Simulation summary

Within PET-MAD-S 1.6 (machine-learned potential), PbTi₂N (space group R3̄m) is found to have a C44 of 42.12 GPa, a Voigt-Reuss-Hill Poisson ratio ν_VRH of 0.320, a speed of sound (longitudinal, polycrystalline) of 4.479 km s⁻¹, a transverse elastic wave velocity in the polycrystal of 2.306 km s⁻¹ and a θ_D from elastic constants of 309.3 K. Within DFT (PBEsol), ordered Hf₀.₂₅Zr₀.₂₅Ti₀.₅O₂ (space group Pm) is found to have an electron band mass of 1.29 mₑ. In the lab, SiC (P63mc) shows a formation enthalpy of -65.2 kJ/mol (6H, 298 K). Within TPSS, moissanite-6H (SiC) (starting from P63mc structure 1) (remark: doubtful: it includes the strain energy of another functional's geometry) is found to have a formation energy from the elements of -0.37 eV per atom. ReSrF₆ (space group R3̄m) (lattice parameters set to BaReF₆ values) was studied in HSE06 hybrid DFT, where its maximum atom-resolved spin moment equals 1.814 μ_B. CTe₂ (space group P4₂/mnm) was studied in HSE06+D3 (remark: doubtful: two programs disagree under rVV10), where its hole effective mass m_h* harmonically averaged over directions equals 0.948 mₑ. Pd₄NiIr (space group Amm2) was studied in MACE-MPA-0 (machine-learned potential), where its volume equals 14.5 Å^3/atom. PbAuY (space group P6₃/mmc) was studied in SevenNet-0 (machine-learned potential) (remark: doubtful: it relaxed to a cell whose proportions differ from the given one's by over 8%; without LO-TO splitting), where its maximum zone-center phonon frequency (no LO-TO splitting) equals 143 cm^-1. Within DFT (PBEsol), ZnYbSbF (space group P4/nmm) (lattice parameters set to EuZnSbF values) is found to have an energy at which optical absorption first reaches 10 per micrometre of 1.916 eV, a reflectance R at λ = 589 nm of 45.22 %, a 589 nm refractive index of 4.886, an extinction coefficient k at 589 nm of 1.014, a 193 nm refractive index of 0.641 and an extinction coefficient k at 193 nm of 1.770. Within DFT (PBEsol), NiTa (space group Pmma) is found to have a mean density of states in a window of roughly ±0.4 eV centred on E_F of 0.873 states/eV per atom, a Voigt–Reuss–Hill shear modulus of 63.11 GPa, a Young's modulus (Voigt–Reuss–Hill average) of 173.2 GPa, an ω_max(Γ) of the simulation cell of 236.0 cm^-1, a Voigt-Reuss-Hill Poisson ratio ν_VRH of 0.372 and a speed of sound (longitudinal, polycrystalline) of 4.648 km s⁻¹. ordered Mo₁.₅W₁.₅Si (space group R32) ((0001) in-plane biaxial strain of +2%, no out-of-plane cell relaxation) was studied in r2SCAN meta-GGA, where its mean density of states in a window of roughly ±0.2 eV centred on E_F equals 0.458 states/eV per atom, its energy difference ΔE with respect to the unstrained lattice equals 22.39 meV per atom and its direction-averaged in-plane stress σ_ip (positive for tension) equals 11.68 GPa. AlSnIr₂Zr₂ (space group P6̄m2) was studied in r2SCAN+rVV10, where its theoretical band-gap energy equals 0.00 eV. Au₄Pt (space group Immm) was studied in DFT (PBEsol), where its mean density of states in a window of roughly ±0.2 eV centred on E_F equals 0.388 states/eV per atom. Within SevenNet-l3i5 (machine-learned potential), Cd2Pb3Sn3S8 (space group Pmm2) (+1% uniaxial strain along [100]) is found to have a volume of 24.9 Å^3/atom. Within HSE06 hybrid DFT, Ti₂ZrNbO₈ (space group P422) is found to have a maximum atom-resolved spin moment of 0.793 μ_B. Within r2SCAN meta-GGA, Sr2ZnF6 (space group I4/mmm) is found to have a median optical transition energy E_med of 14.24 eV. Measurements on Au2LaSi2 (I4/mmm) find a volume of 19.15 Å³/atom (diffraction). Within PET-OMat-S (machine-learned potential), Au₂LaSi₂ (space group P4/nmm) is found to have a volume of 20.0 Å^3/atom.